Simulation summary

We ran DFT (r2SCAN) on coloradoite (HgTe) and found that its mean atomic volume is 35.5 Å³/atom. Experimentally, it has a volume of 33.85 Å³/atom (diffraction). We ran DFT-PBE on trigonal Mn1 V2 (space group P-3m1, no. 164) and found that its DOS within ~0.2 eV of E_F is 0.754 states/eV per atom and its avg. Fermi velocity v_F is 4.000 10⁵ m/s. We ran revPBE on VCrMo2N4 (space group P-3m1) (remark: doubtful) and found that its theoretical band gap is 0.00 eV. We ran DFT (r2SCAN) on Li_{Ag} (site 1 of 5) in monoclinic Ag5 Cu1 Sn2 (space group Pm, no. 6) (1 of 20 replaced) (remark: doubtful: it includes the strain energy of another functional's geometry) and found that its substitutional energy is -0.82 eV. When cubic In1 Mn1 Ni2 (space group Fm-3m, no. 225) is calculated with DFT-PBEsol, the DOS within ~0.2 eV of E_F is 0.666 states/eV per atom, the avg. Fermi velocity v_F is 4.566 10⁵ m/s, the spin polarization near the Fermi level is -31.74 % and the maximum local spin moment is 3.354 μ_B. In experiments on it, the ordered moment is 3.7 μB (for Mn, 15 K, XMCD). We ran DFT-PBE on Ba3SrF4Cl4 (space group I4mm) and found that its static dielectric constant is 10.8. We ran MACE-MPA-0 (machine-learned potential) on a two-dimensional structure of In1 Sb1 Se3 and found that its ΔH_f is -0.41 eV atom⁻¹. We ran DFT (LDA) on a (111) slab of L12 MnZn3 (space group Pm-3m, no. 221) (thickness t = 8.8 Å) (remark: not the ground state) and found that its total magnetic moment per atom is 0.89 μ_B/atom. We ran DFT (LDA) on Sb substituting for Bi in CaMg2Bi2 (space group P-3m1) (1 in 12) and found that its theoretical largest energy gap near the Fermi level is 0.690 eV and its theoretical HOMO-LUMO energy gap ΔE_HL is 0.690 eV. We ran DFT-PBEsol on a neutral Mg vacancy (site 1 of 3) in MgZnO2 (space group P3m1) (36-atom cell) (remark: doubtful: the moment doesn't fit the electron count, so bands are partly filled on this k-mesh) and found that its cell spin magnetic moment is 1.745 μ_B and its maximum local spin moment is 0.370 μ_B. We ran DFT (r2SCAN) on Ti_{Ta} in orthorhombic Ir1 O4 Ta1 (space group Pmn21, no. 31) (1 of 4 replaced) and found that its DOS within ~0.4 eV of E_F is 0.305 states/eV per atom. We ran MACE-MPA-0+D3(BJ) (machine-learned potential) on BiSb3Se6 (space group Cm) and found that its ΔH_f is -0.34 eV atom⁻¹.